First-principles data

| Compound | Space group | Functional | Calculated E_g [eV] | experiment |
|---|---|---|---|---|
| Cs₂NaVCl₆ | Fm-3m | DFT-HSE06 | 3.0 | band gap 2.64 eV (optical absorption) |
| Ba₂MnTiS₆ | R-3m | DFT-HSE06 | 0.3 | - |
| Ca₂Si₅N₈ | Cc | GW (G0W0 from r2SCAN) | 5.4 | optical gap 4.96 eV (roughly, at an unstated temperature, by diffuse reflection, on a powder) |
| PaMnH₆ | R-3m | DFT-HSE06 | 1.3 | - |
| Mg2ZnAs2 | Ibam | DFT-HSE06 | 0.3 | - |
| SrCuPuO₅ | C2/c | DFT-HSE06 | 1.7 | - |
| FeNi₃Pd₁₂ | P4/mmm | DFT-r2SCAN | 0.0 | - |
| CePdSb₂ | P4/nmm | DFT-r2SCAN | 0.0 | - |
| LiCoUS₃ | P2₁/m | DFT-HSE06 | 1.0 | - |
| CdZnIn₄O₈ | R3m | DFT-HSE06 | 2.1 | - |
| BaAlSbSe4 | P21/m | DFT-HSE06 | 2.4 | - |
| La2Te2S | Ibam | DFT-HSE06 | 0.8 | - |
| BeMoF5 | C2/c | r2SCAN+U | 4.7 | - |
| La(CN₂)F | Cmcm | DFT-HSE06 | 4.0 | - |
| Mg₂MnTe₃ | Cc | DFT-HSE06 | 3.2 | - |
| Sc₃Ag₃Ge₂Si | P-62m | DFT-HSE06 | 0.0 | - |